Calculated properties

tetragonal NiAgCu2 (#123); r2SCAN; C13: 144.6 GPa; C33: 181.5 GPa; C44: 83.24 GPa; intraband plasma frequency ω_p (isotropic average): 5.960 eV; in-plane Drude plasma frequency: 5.834 eV; Drude ħω_p (c-axis component): 6.203 eV
B2 MgAg (#221); optB86b-vdW; volume per atom: 18.0 Å3/atom; vs experiment: volume 18.16 Å³/atom (diffraction)
trigonal Ga2AlP2As (#156); PBE; volume per atom: 21.8 Å3/atom
A15 Nb3Pb; PBEsol; highest phonon frequency at q = 0 for the cell used in the calculation: 189.7 cm^-1
tetragonal TaAl2 (#139); rev-vdW-DF2; volume per atom: 16.7 Å3/atom
Al2ScInN4 (P4mm); PET-OMAD-S (machine-learned potential); C44: 12.96 GPa; ν_VRH: 0.371; polycrystalline longitudinal sound velocity: 7.205 km s⁻¹; transverse wave speed c_T in a polycrystalline solid: 3.266 km s⁻¹; θ_D from the mean sound velocity: 504.3 K
cubic zirconium oxysulfide; PBEsol; CBM effective mass: 0.87 m_0
BaMg2Sb2 (P-3m1), on the lattice of BaMg2Bi2; LDA; CBM effective mass: 0.31 m_0
AgCuAl2 (P3m1); EAM (force field) (remark: doubtful: it relaxed to a cell whose proportions differ from the given one's by over 8%); bulk modulus B_0: 101 GPa
ScGaN2 (R-3m), +1% biaxial strain in the (0001) plane; rSCAN; calculated energy band gap: 1.84 eV
WMo (P4/nmm); PBEsol; volume per atom: 15.5 Å3/atom
tetragonal LaRhSi3 (#107), with the lattice vectors of LaRhGe3; r2SCAN; ρλ product along [001]: 18.43 10⁻¹⁶ Ω m²
trigonal AlBP2 (#156), -0.5% (11-20) biaxial strain; LDA (remark: doubtful: the gap is so narrow that the bands may be inverted); directional harmonic mean hole mass ⟨1/m_h*⟩⁻¹: 0.410 m_0
hexagonal IrAl3 (#194); PBEsol; volume per atom: 15.3 Å3/atom
Al2TaRu3 (P4/mmm); PET-OMat-S (machine-learned potential) (remark: without LO-TO splitting); top zone-centre optical mode: 372 cm^-1
Be (P63/mmc), -1.5% biaxial strain in the (10-10) plane; MACE-MPA-0 (machine-learned potential); strain energy: 4.351 meV atom⁻¹; direction-averaged in-plane stress σ_ip (positive for tension): -6.215 GPa
rhombohedral InBPSb (#160); vdW-DF-C09; formation energy per atom: 0.13 eV/atom
trigonal LuCuS2 (#156); LDA; formation energy per atom: -1.49 eV/atom
diamond-cubic Ge (Fd-3m), at 3 GPa; PET-OMAD-S (machine-learned potential) (remark: without LO-TO splitting); top zone-centre optical mode: 298 cm^-1; vs experiment: Ge (diamond, Fd-3m) at ambient pressure: highest zone-centre phonon 300.7 cm⁻¹ (single crystal, 298 K, Raman scattering)
α-LiMgP; PBEsol; mass density: 1.944 g/cm³; mean nearest-neighbour (NN) spacing: 2.584 Å; cell length a: 5.968 Å; average Mg-site bond length (4 nearest neighbors): 2.584 Å; vs experiment: a = 5.998 Å (cubic MgAgAs type (C1b, half-Heusler), 300 K, neutron powder diffraction)
rhombohedral magnesium germanium nitride (#166), under uniaxial strain of +0.8% in the [0001] direction; PBEsol; Hill shear modulus: 149.6 GPa; isotropic Young's modulus in the Voigt–Reuss–Hill (VRH) scheme: 356.3 GPa; C11: 450.9 GPa; C12: 112.5 GPa; C13: 45.94 GPa
rock-salt ScS (Fm-3m); PBEsol; volume per atom: 17.0 Å3/atom; vs experiment: volume 17.23 Å³/atom (diffraction)
tetragonal diplatinum silicide (#139), ε_biax = +1% in the (001) plane, all other strains zero; PBEsol; phonon contribution to the basal-plane electrical resistivity at 300 K: 5.124 μΩ-cm; phonon contribution to the c-axis resistivity at 300 K: 3.838 μΩ-cm; electron-phonon coupling parameter: 0.281; mean free path of electrons at 300 K: 33.66 nm; vs experiment: Pt2Si (I4/mmm): resistivity 35.2 μΩ cm (film, 295 K, four-point probe)
trigonal SrSn2Sb2 (#164); PBE+D3(BJ); density of electronic states g(E) within roughly 0.2 eV on either side of the Fermi level: 0.543 states/eV per atom